Calculated properties

Formula	Symmetry	System	observed	Method	Volume [Å³ per atom]
Sc5In2N7	I4/mmm, #139	+0.75% uniaxial deformation along [001]	-	PET-OMat-S (machine-learned potential)	12
FeB-type TiSi	Pnma	+2% uniaxial strain along [001]	-	PET-OMat-S (machine-learned potential)	15
TiS	P-6m2, #187	-	TiS (R-3m): volume 14.86 Å³/atom (diffraction)	PBEsol	14
MgCuO2	P3m1, #156	-	-	MACE-MPA-0 (machine-learned potential)	12